DFT results

* NiCu3In2 [P-3m1, #164], +2.4% isotropic strain within the (10-10) plane: r²SCAN lowest optical phonon at the zone centre (negative if imaginary) 72.76 cm⁻¹
* PdAgZnIn [F-43m]: HSE12 volume 17 Å³/atom
* SrCaAuAg [F-43m, #216]: HSE computed band gap 0.0 eV
* TaRe [Pm-3m, #221]: r²SCAN volume 16 Å³/atom
* CsSrInI6 [P312, #149]: optB88-vdW (remark: doubtful: it relaxed to a cell whose proportions differ from the given one's by over 8%) computed smallest direct gap 1.557 eV
* Rb4ClBr3 [Pm-3m, #221], uniaxial strain ε = +2.4% along [110]: r²SCAN (remark: without LO-TO splitting) highest zone-center phonon frequency 100 cm-1
* Na2MnGeS4 [I-4, #82]: r²SCAN+rVV10 (remark: doubtful) hole mass (harmonic mean over directions) 7.588 m_e
* AgGa3As2S2 [P-4m2, #115]: HSE lowest optical phonon at the zone centre (negative if imaginary) 44.45 cm⁻¹
* Nb [Pm-3n]: r²SCAN volume 19 Å³/atom; vs expt.: Nb (Im-3m): volume = 17.98 Å³/atom (diffraction)
* Ag3NiIn2 [Pm]: HSE (remark: doubtful: it relaxed to a cell whose proportions differ from the given one's by over 8%) computed band gap 0.0 eV
* FePdCu2 [P4mm]: DFT-LDA net magnetic moment 0.7 μB/atom
* trigonal AgC2N3, uniaxial strain ε = +2% along [1-100]: GGA-PBEsol mean electronic relative permittivity 3.973, long-wavelength refractive index (mean over directions) 1.993